{"formula": "CuV3", "sg": "Cmmm", "xc": "HSE06", "V/N [Å³ per atom]": 12.7}
{"formula": "SiO2 (silicon(IV) oxide)", "sg": "Cc", "case": "-0.75% equibiaxial strain in (001)", "xc": "r2SCAN", "V/N [Å³ per atom]": 14.8, "lab value": "unstrained SiO2 (Cc): volume 14.65 Å³/atom (diffraction)"}